Computed values

Ni4CuAgPb2 [P21/m, No. 11], 2/2 SL; DFT (r2SCAN); volume: 15 Å^3/atom
Ni2MnFe [Pmma], 2 + 2 superlattice; MEAM (force field) (remark: not the ground state); volume: 12 Å^3/atom
Cs2RuI6 [Fm-3m]; SevenNet-l3i5 (machine-learned potential); volume: 45 Å^3/atom
HfPdSi [Pnma, No. 62]; hybrid DFT (HSE06); volume: 16 Å^3/atom [experimental value: volume 16.05 Å³/atom (diffraction)]
wurtzite GaAs [P63mc]; hybrid DFT (HSE06); volume: 23 Å^3/atom [experimental value: GaAs (F-43m): volume 22.59 Å³/atom (diffraction)]
W2IrPt5 [Amm2, No. 38]; DFT (r2SCAN); volume: 15 Å^3/atom
YTaO4 [Cmc21, No. 36]; SevenNet-l3i5 (machine-learned potential); volume: 14 Å^3/atom [experimental value: YTaO4 (P2/c): volume 12.22 Å³/atom (diffraction)]
TiVMo2Se4Te4 [P3m1, No. 156], 1/1 SL; rev-vdW-DF2; volume: 23 Å^3/atom
Li2Lu2Pd2SiGe [R3m, No. 160], 2/2 SL; hybrid DFT (HSE06); volume: 16 Å^3/atom
Ba2Ag4Zn2SiGe [Pmm2, No. 25], 1/1 SL; hybrid DFT (HSE06); volume: 23 Å^3/atom
Ti2C [P-3m1, No. 164]; DFT-PBEsol; volume: 13 Å^3/atom
USbAsO6 [Cm, No. 8], 1/1 SL; HSE06+D3(BJ); volume: 14 Å^3/atom
NiPtAl4 [P4/mmm, No. 123], 1/1 SL; DFT-PBEsol; volume: 16 Å^3/atom
Co2Cu3Pd3 [Pmmn, No. 59], 2/2 SL; hybrid DFT (HSE06); volume: 13 Å^3/atom
AlSe [Fm-3m, No. 225]; DFT (r2SCAN); volume: 20 Å^3/atom
TiAlB4 [P6/mmm], 2 + 2 superlattice; PET-MAD-S 1.6 (machine-learned potential); volume: 8 Å^3/atom